- NiPt in R-3m, spins ferromagnetic: PBEsol heat of formation 0.02 eV/atom [expt.: NiPt (P4/mmm): formation enthalpy -0.096 eV/atom (298 K, calorimetry)]
- platinum palladium silicide PtPdSi in P3m1, [1-100], [0001] shear strain component = +1.5%: PBE DOS near E_F (about ±0.2 eV) 0.284 states/eV per atom, energy difference ΔE with respect to the unstrained lattice 0.893 meV per atom, τ 1.234 GPa
- cadmium magnesium selenide Cd2MgSe3 in P3m1: r2SCAN+D3(BJ) calculated direct gap E_g,dir 1.562 eV
- NbRu intermetallic in P-6m2: PBEsol density 10.49 g/cm3, ⟨d_NN⟩ 2.732 angstrom, cell length a 2.851 angstrom, lattice parameter c 4.362 angstrom, mean distance between the ruthenium site and the 12 closest atoms 2.792 angstrom
- CoAgAl intermetallic in I4mm: PBEsol DOS near E_F (about ±0.2 eV) 0.479 states/eV per atom, ⟨v_F⟩ 4.293 10⁵ m/s, Voigt–Reuss–Hill shear modulus 64.33 GPa, VRH Young's modulus 168.6 GPa, second-order elastic constant C11 223.9 GPa, second-order elastic constant C12 107.3 GPa
- rhenium iron nitride ReFe3N in Pm-3m: PBEsol calculated E_g 0.00 eV
- PbTl2GeTe2, sheet, +2.4% uniaxial strain along a shortest lattice vector, other dimensions held: PBEsol (remark: doubtful) DOS near E_F (about ±0.2 eV) 0.065 states/eV per atom
- VGeSi in Fdd2, +0.75% axial strain in the [100] direction: SCAN calculated E_g 0.00 eV
- wurtzite aluminum nitride: HSE06@PBE calculated E_g 5.39 eV [expt.: band gap 6.2 eV (2H, 300 K)]
- ordered SnSe1.5S0.5, sheet: PBE ionization potential (IP) 6.15 eV
- ordered Al0.75Ga0.25N in P3m1, pressure: 3 GPa: HSE06@PBE calculated direct gap E_g,dir 4.587 eV [expt.: Al0.75Ga0.25N (alloy, wurtzite, P63mc): band gap 5.25 eV (film, 300 K, deep-UV photoluminescence)]
- molybdenum manganese nitride MoMnN in F222: r2SCAN (remark: doubtful) DOS near E_F (about ±0.4 eV) 0.427 states/eV per atom, spin polarization around the Fermi energy 21.00 %, largest local spin magnetic moment μ_spin 3.126 μ_B